DFT results

Calculations on ZnAlAsSe (space group R3m) with DD-r2SCANH with spin-orbit coupling yield a calculated band-gap energy of 2.69 eV.
With DFT-r2SCAN, we obtain for Ca₂Ni₉Al₈ (space group R3̄m) a formation energy per atom of -0.54 eV/atom.
With r2SCAN, with independent particles, we obtain for TaIrSi (space group Pnma) a k_film(193 nm) of 2.24, a film refractive index at 193 nm of 2.38 and a thickness giving an optical density (OD) of 3 at a wavelength of 193 nm of 46 nm.
With r2SCAN+rVV10, we obtain for Ag₂Sn₂Te₃ (space group R3̄m) a static relative permittivity of 261.3.
With Boltzmann equation in r2SCAN, with H's mass set to 5.3, we obtain for alpha-MgH2 (space group P42/mnm) (temperature: 300, mass of: H, mass: 5.3) a coherence fraction κ_C/(κ_P + κ_C) at room temperature from r2SCAN BTE calculations with one element's mass modified of 1.41 %, a four-phonon scattering fraction for heat-carrying modes at room temperature from the Boltzmann transport equation with r2SCAN and an altered atomic mass for one element of 6.7 %, a mean free path above which phonons carry half of the heat at room temperature (Boltzmann transport equation, r²SCAN, altered mass for one element) of 22.4 nm, an a-axis lattice thermal conductivity κ_lat at room temperature with mass substitution on one element (r2SCAN, phonon BTE) of 14.18 W/(m·K), a b-axis lattice thermal conductivity at room temperature (BTE, r2SCAN) with the atomic mass of one element changed of 14.18 W/(m·K) and a c-axis lattice thermal conductivity at room temperature from the Boltzmann transport equation in r2SCAN with the atomic mass of one element altered of 23.90 W/(m·K).
Calculations on Pb₄SnSe₅ (space group I4/m) with r2SCAN+rVV10 yield a cell volume per atom of 28.5 Å³/atom.
With DFT-r2SCAN, we obtain for MnPd₂ (space group Pnma) a cell volume per atom of 14.8 Å³/atom.
Calculations on GaAs₅ (space group Pna2₁) with r2SCAN+rVV10 yield a theoretical density of 5.24 g/cm^3, an energy above the convex hull of competing phases of 94 meV per atom and a cohesive energy E_c of 3.11 eV/atom.
Calculations on HfSnS₃ (space group Cmc2₁) with G₀W₀@r2SCAN (with r2SCAN's spin-orbit coupling added) yield a smallest direct bandgap in single-shot GW (G₀W₀) with spin–orbit effects of 2.10 eV and a calculated E_g,dir − E_g (G0W0+SOC) of 0.08 eV.
With DFT-r2SCAN, we obtain for trigonal barium silicide a net magnetic moment μ of 0.00 Bohr magnetons per atom.
With Boltzmann equation in PET-MAD, on a structure that the potential relaxed and DFT didn't, we obtain for BaSc2Te4 (space group Pnma) (temperature: 300) a relative coherence contribution to the lattice thermal conductivity at room temperature (BTE, machine-learned potential) of 10.55 %, a 4-phonon scattering normalised by total scattering for heat-transporting modes at room temperature (phonon Boltzmann equation, MLFF) of 7.7 %, a phonon MFP at 50% of cumulative κ_L at room temperature from the Boltzmann transport equation with an MLIP of 21.5 nm, a phonon thermal conductivity along a at room temperature from the BTE with MLIP force constants of 1.53 W/(m·K), a κ_L along b at room temperature (BTE, MLIP) of 3.11 W/(m·K) and a phonon thermal conductivity along the c axis at room temperature from the BTE with an ML potential of 1.66 W/(m·K).
With DFT-r2SCAN, we obtain for Ti₅ZnB₃N₂ (space group Cmcm) a shear modulus of 167 GPa and a modulus of elasticity of 396 GPa.
In experiments on Cu2MnIn (Fm-3m), the saturation moment per atom is 1 μB. Calculations on Cu₂MnIn (space group Fm3̄m) with DFT-r2SCAN yield a net magnetic moment μ of 1.00 Bohr magnetons per atom.
Calculations on Mo₂RuAl₄B₂ (space group Pmmn) with DFT-PBEsol yield a smallest principal value of the phonon-limited resistivity tensor at room temperature of 20.16 micro-ohm cm, a ρ_max/ρ_min over crystal directions of 20.47, a resistivity due to phonon scattering at 77 K, calculated with Ziman's formula of 3.34 micro-ohm cm, a phonon-limited (1/ρ)(dρ/dT) at room temperature of 0.429 % per K, a Drude transport lifetime τ_tr at room temperature of 25.9 fs and a plasma frequency (PBEsol) of 2.26 eV.
Calculations on ordered ZnGe₀.₅Si₀.₅N₂ (space group P2₁) (temperature: 300, grain: 20, mass of: Si, mass: 72.6) with Boltzmann equation in r2SCAN, with Si's mass set to 72.6 yield a directionally averaged κ_L at room temperature from the r2SCAN phonon BTE with one element's mass altered of 56.61 W/(m·K), a lattice thermal conductivity along the most conductive direction at room temperature (BTE, r2SCAN, atomic mass of one element changed) of 61.66 W/(m·K), a lattice thermal conductivity along the least conductive direction at room temperature (BTE, r2SCAN, one element's atomic mass modified) of 53.81 W/(m·K), a ratio of maximum to minimum directional lattice thermal conductivity at room temperature from the Boltzmann transport equation with r2SCAN and an altered atomic mass for one element of 1.15, a direction-averaged κ_L at room temperature without isotope scattering (r2SCAN phonon BTE, modified atomic mass for one element) of 59.79 W/(m·K) and an average frequency-normalised phonon broadening at room temperature from Boltzmann transport in r2SCAN with a modified mass for one element of 0.75 %.
With r2SCAN+rVV10, we obtain for LiGeNbO₅ (space group P2₁/c) a shear modulus of 49 GPa and a modulus of elasticity of 126 GPa.
Experimentally, SrTiO3 (cubic perovskite, Pm-3m) has an ionisation energy of 7.5 eV ((001) face, photoelectron spectroscopy). Calculations on the (010) surface of SrTiO3 (space group Ima2) with DFT-r2SCAN yield an ionization potential of 6.50 eV.
With r2SCAN+rVV10, we obtain for the (102) surface of Ga4Sb3As (space group I-42m) an ionization potential of 4.81 eV.
With DFT-r2SCAN, we obtain for the RbBa₂GeO₄F (101) surface (space group I4/mcm) a surface formation energy of 0.65 J m-2.
Calculations on Na3TlPd10Se12 (space group Amm2) with DFT-HSE06 yield a net magnetic moment μ of 0.00 Bohr magnetons per atom.
Calculations on Li4Zn2P2S (space group P-3m1) with r2SCAN+D4 yield a cell volume per atom of 15.6 Å³/atom.
With DFT-r2SCAN, we obtain for NaCaAt₃ (space group R3c) a net magnetic moment μ of 0.00 Bohr magnetons per atom.
With r2SCAN+U, we obtain for Ti₅V₂O₁₃ (space group P1̄) a bulk elastic modulus of 209 GPa.
With r2SCAN+U with the gap of HSE06, with independent particles, we obtain for Ir₂WO₆ (space group P321) a k_film(365 nm) of 1.61 and a film refractive index at 365 nm of 3.58.
With r2SCAN+U with independent particles and r2SCAN+U's gap, at long wavelengths, we obtain for LuCuO3 (space group Pbcm) a long-wavelength birefringence in the independent-particle approximation of 0.593 and a zero-frequency IPA refractive index n(0) of 2.81.
With r2SCAN+D4, we obtain for ZrTe2Se (space group P21/m) a bulk elastic modulus of 26 GPa.
With QSGW with the vertex, we obtain for Na₂PdTeSe (space group Imm2) an E_g (QSGW with vertex corrections) of 0.84 eV and a smallest direct gap in vertex-corrected quasiparticle self-consistent GW of 1.86 eV.
With HSEsol, we obtain for Cu₂Hg₃Ga₂S₂Cl₆ (space group P1̄) a static relative permittivity of 7.8.
With DFT-r2SCAN, we obtain for Cs₈O (space group I4/m) a calculated band-gap energy of 0.00 eV.
Calculations on BaCdPbP₂ (space group R3̄m) (temperature: 600, bands: hse06, carriers: holes, doping: 19) with phonons at Γ and the response to a field (r2SCAN) yield a DC dielectric constant specified in the AMSET settings of 19.4 and an effective polar-optical-phonon (POP) energy of 30 meV.
Calculations on Na₆ZnO₄ (space group P6₃mc) with DFT-r2SCAN yield a bulk elastic modulus of 62 GPa.
Calculations on IrPd2PtCu4As (space group Amm2) with r2SCAN+rVV10 yield a bulk elastic modulus of 195 GPa.